Computed values

[HSE06] aluminum sulfide (I4_1md): enthalpy of formation = -1.19 eV atom⁻¹; vs experiment: Al2S3 (P61): formation enthalpy = -172.9 kcal/mol (298 K, combustion microbomb calorimetry)
[r²SCAN+rVV10] dehydroxylated pyrophyllite (Al2Si4O11) (P-1): a-axis lattice thermal conductivity at 300 K (r2SCAN, phonon BTE) = 10.04 W m⁻¹ K⁻¹, r2SCAN lattice thermal conductivity κ_L in the b direction at 300 K from the phonon Boltzmann equation = 10.27 W m⁻¹ K⁻¹, c-axis phonon thermal conductivity κ_ph at T = 300 K (Boltzmann transport equation, r²SCAN meta-GGA) = 1.86 W m⁻¹ K⁻¹, Λ at κ_cum/κ_L = 0.5 (r2SCAN phonon BTE, 300 K) = 8.8 nm, direction-averaged phonon thermal conductivity of the isotopically pure crystal at 300 K from the Boltzmann transport equation with r2SCAN = 7.74 W m⁻¹ K⁻¹, 4ph scattering rate Γ_4ph normalised by the total rate for heat-carrying modes at 300 K (BTE with r2SCAN force constants) = 21.0 %
[r²SCAN] dinickel silicide (I4/mmm): enthalpy of formation = -0.38 eV atom⁻¹; vs experiment: Ni2Si (orthorhombic, Pnma): formation enthalpy = -34.1 kcal/mol (298 K)
[an independent-particle absorption spectrum (r²SCAN, shifted to G0W0's gap)] α-Ga2O3 (R-3c), gap: G0W0, wavelength: 193, thickness: 500: theoretical absorption onset relative to the band gap = 0.27 eV, refractive index at a wavelength of 193 nm = 2.20, birefringence at 193 nm = 0.075; vs experiment: Ga2O3 (R-3c): refractive index = 2.01 (film, 269 nm, at 633 nm, spectroscopic ellipsometry)